Simulation summary

SnGeSi2O8 in Pm (on the lattice of TiGeSi2O8) was studied in LAK, where its hole mass (harmonic mean over directions) equals 1.370 m_e. Within PET-OMat-S (machine-learned potential), tetragonal CoFe2Pt in I4/mmm, tetragonal is found to have a volume of 12.7 Å³/atom. orthorhombic AlMn3Ta2 in Cmmm, orthorhombic was studied in PBEsol+DMFT, where its largest lasting moment of a d shell in the paramagnet equals 0.883 μB, its largest instantaneous moment of a d shell equals 2.070 μB and its mass enhancement of the quasiparticles equals 1.812. Within r²SCAN, monoclinic BaBiNaS3 in P2_1/m, monoclinic (on the lattice of BaAgBiS3) is found to have a calculated smallest direct gap of 1.872 eV. Pb4Ga4GeS12 in P-421c (+1.2% biaxial strain in the (001) plane) was studied in PET-OMAD-S (machine-learned potential), where its energy relative to the unstrained cell equals 1.348 meV/atom and its mean in-plane stress, positive in tension equals 0.766 GPa. orthorhombic ordered W0.5Mo0.5 in Cmme, orthorhombic was studied in r²SCAN, where its volume equals 15.8 Å³/atom. In the lab, CO2 (Pa-3) at ambient pressure shows a volume of 14.82 Å³/atom (150 K, diffraction). Within PET-MAD-S 1.6+D3(BJ) (machine-learned potential), tetragonal carbon dioxide in P4_2/mnm, tetragonal (at 2 GPa) is found to have a volume of 12.3 Å³/atom. Within BLYP, FeCo7 in Pmmm is found to have a density of states within about 0.2 eV of the Fermi level of 1.051 states/eV per atom, a spin polarisation near the Fermi level of -70.88 % and a largest spin moment on one atom of 2.606 μB. Ti5CrMn6 in Immm (-3% uniaxial strain along [010]) was studied in MACE-MPA-0 (machine-learned potential), where its energy relative to the unstrained cell equals 10.30 meV/atom and its uniaxial stress, positive in tension equals -8.392 GPa. rhombohedral Al4NiSi2Y in R-3m, rhombohedral was studied in GGA-PBEsol, where its bulk modulus equals 96 GPa. tetragonal BrCl5Rb2Ti in I4mm, tetragonal (+0.75% uniaxial strain along [110]) was studied in GGA-PBEsol, where its volume equals 27.9 Å³/atom. Within PET-OMat-S (machine-learned potential), BaCo3Ni2 in P6/mmm is found to have a volume of 15.5 Å³/atom. Within HSE06+D3, monoclinic SSb3ScSe4Te in Pm, monoclinic is found to have a calculated band gap of 0.72 eV. Within rVV10+U, YUO4 in P4/mmm is found to have a volume of 13.2 Å³/atom. rhombohedral CoIrZr2 in R-3m, rhombohedral was studied in OFR2, where its density of states within about 0.4 eV of the Fermi level equals 0.605 states/eV per atom and its largest spin moment on one atom equals 1.368 μB. In experiments on AlNi2Ti (Fm-3m), a = 5.87 Å (Cu2AlMn type (L21)) and the density is 6.38 g/cm³ (DO3). L21-AlNi2Ti was studied in r²SCAN, where its lattice constant a equals 5.847 Å, its density equals 6.388 g/cm³, its mean distance to the nearest neighbour equals 2.532 Å, its shortest distance from Al to its first shell of neighbours equals 2.532 Å and its longest distance from Al to its first shell of neighbours equals 2.532 Å. Within LAK, rhombohedral Al3CoNb2 in R-3m, rhombohedral is found to have a density of states within about 0.2 eV of the Fermi level of 0.758 states/eV per atom. tetragonal Mg2ScTa2 in I4/mmm, tetragonal was studied in GGA-PBEsol, where its lowest optical phonon at the zone centre (negative if imaginary) equals 64.54 cm⁻¹. V4WIn3 in P4/mmm was studied in MACE-MPA-0 (machine-learned potential), where its elastic constant C44 equals 68.90 GPa, its Poisson's ratio (Hill average) equals 0.317, its longitudinal speed of sound in a polycrystal equals 4.489 km/s, its transverse speed of sound in a polycrystal equals 2.326 km/s and its elastic Debye temperature equals 299.3 K. rhombohedral Cl3Ge in R-3, rhombohedral was studied in LDA, where its mean electron effective mass equals 1.17 m_e. orthorhombic CaInLaSn in Amm2, orthorhombic was studied in HSE (remark: without LO-TO splitting), where its highest zone-center phonon frequency equals 161 cm-1. Within LDA, hexagonal BaHgP in P6_3/mmc, hexagonal is found to have a density of states within about 0.2 eV of the Fermi level of 0.823 states/eV per atom, a shear modulus (Hill average) of 23.54 GPa, a Young's modulus (Hill average) of 62.81 GPa, an elastic constant C11 of 87.30 GPa, an elastic constant C12 of 49.12 GPa and an elastic constant C13 of 53.55 GPa. Within PET-OMAD-S (machine-learned potential), BaNiS3 in P63/mmc (remark: without LO-TO splitting) is found to have a highest zone-center phonon frequency of 339 cm-1. Within EV93, tetragonal N2NiOSr3 in P4/mmm, tetragonal (-0.75% biaxial strain in the (001) plane) is found to have a largest spin moment on one atom of 1.014 μB.